Calculated properties

Calculations on Ba2HfZrO6 [P4/mmm] with PBEsol yield a frequency of the lowest Γ-point optical mode (negative values denote imaginary frequencies) of 80.21 cm^-1, a mean electronic dielectric constant ε∞ of 4.830, a static refractive index n(0) averaged over directions of 2.198 and an optical birefringence (extraordinary minus ordinary) of -0.001.
Calculations on SnSi2O6 [C2] (-1% uniaxial strain along [100]) with PBE0@PBE yield a computed lowest direct bandgap of 6.042 eV.
Calculations on Cs₂Se₃ [Cmc2₁, orthorhombic] with HSE06@PBE yield a computed lowest direct bandgap of 1.533 eV.
With MACE-MPA-0 (machine-learned potential), we obtain for LaYCr₂O₆ [R3, rhombohedral] a frequency of the lowest Γ-point optical mode (negative values denote imaginary frequencies) of 101.3 cm^-1.
Calculations on Ca₂ScMnO₅ [Ima2, orthorhombic] with PBE+U yield a lattice parameter a of 15.14 Å, a unit-cell parameter b of 5.728 Å and a lattice parameter c of 5.669 Å.
With MACE-MPA-0 (machine-learned potential), we obtain for orthorhombic PtSi [Pnma] a relative energy vs. the P213 polymorph of -226.6 meV/atom.
Calculations on InGa₂N₃ [P3m1, trigonal] (+2% biaxial strain in the (0001) plane) with GFN1-xTB (tight binding) yield an energy difference ΔE with respect to the unstrained lattice of 6.014 meV/atom and an average in-plane stress (σxx + σyy)/2 (tensile > 0) of 3.276 GPa.
Calculations on LaYAl2O6 [I-42m] with revTPSS yield a heat of formation of -3.39 eV atom⁻¹.
Calculations on ZrP₂S₆ [Fdd2, orthorhombic] with PET-MAD-S 1.6 (machine-learned potential) yield a heat of formation of -0.84 eV atom⁻¹.
Calculations on HfZr₂O₆ [Immm, orthorhombic] (at 5 GPa) with LDA yield an atomic volume of 10.3 Å^3/atom.
Calculations on PbTiO₃ [Amm2, orthorhombic] with SevenNet-l3i5 (machine-learned potential) yield a frequency of the lowest Γ-point optical mode (negative values denote imaginary frequencies) of 63.89 cm^-1.
With HSE06@PBE, we obtain for CsRbPt3S4 [Cmmm] a computed VBM–CBM gap of 2.54 eV.
Calculations on CdZnS2 [R3m] with PBEsol yield an atomic volume of 21.9 Å^3/atom.
With PBE, we obtain for Au₂PbP₂ [Cmcm, orthorhombic] a heat of formation of -0.17 eV atom⁻¹.
Calculations on In₃Ga₂Sb₅ [R3m, rhombohedral] (-1.5% biaxial strain in the (0001) plane) with PBEsol (remark: doubtful) yield an average DOS within approximately ±0.2 eV of the Fermi level of 0.029 states/eV per atom.
Calculations on Cu₂NiSe₃ [P6̄m2, hexagonal] (at 6 GPa) with rVV10 yield a max. atomic spin moment ms of 0.302 μ_B.
With PBEsol, we obtain for TiCrCSi [R3m, rhombohedral] (-1.5% uniaxial strain along [0001]) an average DOS within approximately ±0.2 eV of the Fermi level of 0.916 states/eV per atom, a ⟨vF⟩ of 2.341 10⁵ m/s, an energy difference ΔE with respect to the unstrained lattice of 1.817 meV/atom and a σ (uniaxial, tension positive) of -3.522 GPa.
Calculations on SiSn [R3m, rhombohedral] with PBE yield a computed lowest direct bandgap of 0.347 eV.
Calculations on Na2BaSi4 [Ima2] with PBE yield a frequency of the lowest Γ-point optical mode (negative values denote imaginary frequencies) of 30.50 cm^-1.
With SevenNet-l3i5 (machine-learned potential), we obtain for marcasite-type RuAs₂ [Pnnm, orthorhombic] (-1.5% uniaxial strain along [010]) an energy difference ΔE with respect to the unstrained lattice of 1.875 meV/atom and a σ (uniaxial, tension positive) of -2.247 GPa.
With r2SCAN, we obtain for Al2Se3 [R3] (+0.75% biaxial strain in the (0001) plane) an atomic volume of 25.3 Å^3/atom. Experiment gives unstrained Al2Se3 (Cc) a volume of 24.63 Å³/atom (diffraction).
With PET-OMat-S (machine-learned potential), we obtain for FeNi₉ [P6̄m2, hexagonal] an incompressibility of 178 GPa.
Calculations on CoNi₂WO₆ [R3, rhombohedral] with PBE yield a max. atomic spin moment ms of 2.397 μ_B.
Calculations on antiperovskite Mn3PdN [Pm-3m] (spins alternating (111) planes) with r2SCAN yield a net spin moment of 0.00 μB/atom.
With PBEsol, we obtain for Cs₃LaBr₆ [Fm3̄m, cubic] a heat of formation of -1.96 eV atom⁻¹.
With PBE, we obtain for ZrNb₂N₃ [P6̄2m, hexagonal] a heat of formation of -1.32 eV atom⁻¹.
Calculations on Pt₂Si₃ [P6₃/mmc, hexagonal] with revPBE+SOC yield an average DOS within approximately ±0.2 eV of the Fermi level of 0.305 states/eV per atom.
Calculations on BiSb₃SeTe₅ [Cm, monoclinic] (-2.4% biaxial strain in the (100) plane) with HSE06@PBE yield a computed lowest direct bandgap of 0.167 eV.
Calculations on Cd4HgSe5 [I-4m2] (+3% biaxial strain in the (100) plane) with CHGNet 0.3.0 (machine-learned potential) yield an atomic volume of 30.4 Å^3/atom.
With PBE, we obtain for δ′-NbN [P6₃/mmc, hexagonal] (+2% uniaxial strain along [0001]) a lattice parameter a of 2.970 Å, a lattice parameter c of 5.675 Å, a mass density of 8.188 g/cm³, an average nearest-neighbor distance of 2.226 Å, a minimum first-shell distance around N of 2.226 Å and a distance from nitrogen to the furthest atom in its first coordination sphere of 2.226 Å. In the lab, unstrained NbN (cubic, Fm-3m) shows a density of 8.36 g/cm³ (theoretical density). In the lab, unstrained NbN (δ', hexagonal, P63/mmc) shows a = 2.965, c = 5.535 Å.
Calculations on beta-TaRu with PET-OMat-S (machine-learned potential) yield an atomic volume of 15.9 Å^3/atom. As measured, it has a volume of 16.19 Å³/atom (diffraction).
With r2SCAN, we obtain for Fe3Al [Fm-3m] (at 5 GPa) (remark: doubtful; without LO-TO splitting) a top zone-centre optical mode of 373 cm^-1.